{"compound": "TaSiC2", "space_group": "P63mc", "method": "PBEsol", "cell volume per atom [Å3/atom]": 12.2}
{"compound": "ZnAl2SeTe3", "space_group": "P1", "system": "-1.5% uniaxial strain along [001]", "method": "r2SCAN", "cell volume per atom [Å3/atom]": 29.1}
{"compound": "BaCu3O4", "space_group": "Cmmm", "experiment": "volume = 14.97 Å³/atom (diffraction)", "method": "r2SCAN+rVV10", "cell volume per atom [Å3/atom]": 14.6}
{"compound": "BiSb3S4Te2", "space_group": "Cm", "system": "-1% uniaxial strain along [010]", "method": "rVV10", "cell volume per atom [Å3/atom]": 28.3}
{"compound": "mitrofanovite Pt3Te4", "space_group": "R-3m", "experiment": "volume = 23.21 Å³/atom (diffraction)", "method": "r2SCAN+rVV10", "cell volume per atom [Å3/atom]": 23.5}
{"compound": "La3NiAg2", "space_group": "P4/mmm", "method": "PBEsol", "cell volume per atom [Å3/atom]": 24.5}
{"compound": "MgCd2S2Te", "space_group": "P3m1", "system": "at 1.5 GPa", "method": "PET-OMAD-S (machine-learned potential)", "cell volume per atom [Å3/atom]": 26.3}
{"compound": "KCd2BO3BrCl", "space_group": "R3", "method": "r2SCAN", "cell volume per atom [Å3/atom]": 25.4}